Simulation summary

Compound; Symmetry; Case; Theory; Computed bandgap [eV]; lab value
orthorhombic Ba5In4S7Te4; #44; -1% biaxial strain parallel to (001); revPBE+D3(BJ); 1.46; unstrained Ba5In4S7Te4 (Imm2): band gap 2.13 eV (optical absorption edge)
rock-salt lithium chloride; -; +3% biaxial strain parallel to (111); HSE06 hybrid DFT; 7.38; unstrained LiCl (NaCl structure, Fm-3m): band gap 9.4 eV
trigonal SbGaN2; #156; -; DFT-LDA; 0.00; -
rhombohedral Nb2Zr3N5; #166; -; DFT (PBE); 0.00; -